Be2 Cd3 Se4 Te1 (R3m, no. 160), under uniaxial strain of +3% in the [0001] direction; HSE06; calculated Eg 0.6 eV
Mn1 Pd8 (I4/mmm, no. 139); r²SCAN; magnetization M 0.8 μB per atom
Al4 As3 In1 Sb2 (I-4m2, no. 119); SevenNet-0 (machine-learned potential); volume per atom 27 Å^3/atom
Ag2 Hg1 S1 Sn1 Te3 (Cm, no. 8), -1.6% (010) biaxial strain; HSE06; calculated smallest valence-to-conduction band gap at the same k-point 0.468 eV
chalcopyrite CuGaS2 (I-42d); HSE06; average electron effective mass 0.20 m_e [expt.: electron mass = 0.13 m_e (phase-shift-difference)]
Mg3 Se1 Te3 Zn1 (P3m1, no. 156); PET-OMat-S (machine-learned potential); volume per atom 31 Å^3/atom
Li9 N1 Te3 (Pm-3m, no. 221); AM05 (remark: doubtful: it includes the strain energy of another functional's geometry); formation energy -0.8 eV per atom
O6 Sr1 Te1 Zr1 (P312, no. 149); HSE06; calculated smallest valence-to-conduction band gap at the same k-point 4.714 eV; orientationally averaged effective hole mass (harmonic average) 5.232 m_e
FeCoSi (P63/mmc); PET-OMat-S (machine-learned potential); volume per atom 11 Å^3/atom
Ga1 P3 Sb2 (Immm, no. 71); PET-OMat-S (machine-learned potential); formation energy 0.1 eV per atom
Ta7Ir (Pm-3); HSE06; formation energy -0.3 eV per atom
Mg1 Ni2 O5 (Cmcm, no. 63), FM; r²SCAN; magnetization M 0.4 μB per atom
GaS (P-3m1); HSE06+D3; volume per atom 22 Å^3/atom [expt.: GaS (P63/mmc): volume = 21.57 Å³/atom (diffraction)]
Cu1 Fe1 Ga2 Ir2 Ti2 (I-4, no. 82); BLYP (remark: doubtful: it includes the strain energy of another functional's geometry); formation energy -0.4 eV per atom
Fe7Sn (I4/mmm); BEEF-vdW; volume per atom 13 Å^3/atom
RbPuCO5 (P63/mmc); LDA+U (remark: doubtful: it relaxed to a cell whose proportions differ from the given one's by over 8%); largest on-site spin moment 2.359 Bohr magnetons
Ga1 In3 Se3 Te1 (Pm, no. 6), Pm ordering, 39% unlike pairs; r2SCAN+D3(BJ) (remark: doubtful: it includes the strain energy of another functional's geometry); formation energy -0.6 eV per atom
Bi4 Cd2 Pb1 Si1 (I-42m, no. 121); PBEsol; formation energy 0.2 eV per atom
iron(III) chloride (FeCl3), 2D sheet; r²SCAN (remark: not the ground state); valence band maximum below the vacuum level 7.8 eV
C6H11NSe5 (P1, no. 1), external pressure of 2 GPa; HSE06+D3; volume per atom 12 Å^3/atom
Na1 Nb1 Se2 (P-6m2, no. 187); LDA (remark: doubtful: it includes the strain energy of another functional's geometry); formation energy -1.1 eV per atom
CH3Cl3Sn (Pnma, no. 62); PBEsol+D3; calculated Eg 3.7 eV
Mo4 Ni1 Ru1 (P3m1, no. 156), external pressure of 7.5 GPa; SOGGA; near-Fermi-level density of states (DOS, window half-width ≈ 0.2 eV) 0.924 states/eV per atom
VOCl2 (C2/m), on the lattice of NbOCl2; rev-vdW-DF2; calculated Eg 0.0 eV